Calculated properties

- Mg$_{2}$CdHgTe$_{4}$ (No. 156): DFT-PBEsol (remark: without LO-TO splitting) ω$_{max}$(Γ) 263 cm^-1
- black phosphorus (No. 64): rVV10 (remark: without LO-TO splitting) ω$_{max}$(Γ) 452 cm^-1 [experiment: highest zone-centre phonon = 467 cm⁻¹ (orthorhombic A17 black phosphorus, Raman)]
- Ba2ZrSnO6 (Fm-3m), at 1.5 GPa: DFT-PBEsol (remark: without LO-TO splitting) ω$_{max}$(Γ) 782 cm^-1
- Ba$_{2}$SrAs$_{2}$ (No. 164): DFT-PBEsol second-order elastic constant C$_{44}$ 19.00 GPa, highest Γ-point phonon frequency of the simulation cell 144.2 cm^-1, formation energy referenced to the P$\bar{3}$m1 phases of Sr$_{3}$As$_{2}$ and Ba$_{3}$As$_{2}$ 26.96 meV/atom, Voigt-Reuss-Hill Poisson ratio ν$_{VRH}$ 0.326, longitudinal wave velocity of the polycrystalline aggregate 3.280 km s⁻¹, transverse acoustic velocity v$_{T}$ in polycrystalline form 1.666 km s⁻¹
- K$_{2}$BaO$_{2}$ (No. 164): DFT-PBEsol theoretical energy band gap 2.16 eV
- ScPt$_{2}$Al$_{3}$ (No. 191), lattice fixed to that of YPt$_{2}$Al$_{3}$: DFT-PBEsol out-of-plane (c-axis) ρλ product 13.74 10⁻¹⁶ Ω m²
- Zr$_{2}$W (No. 12), lattice fixed to that of Ti$_{2}$W: DFT-PBEsol (remark: without LO-TO splitting) ω$_{max}$(Γ) 255 cm^-1
- CTiV (No. 164), 2/2 superlattice: GFN1-xTB (tight binding) average volume per atom 11.5 Å^3/atom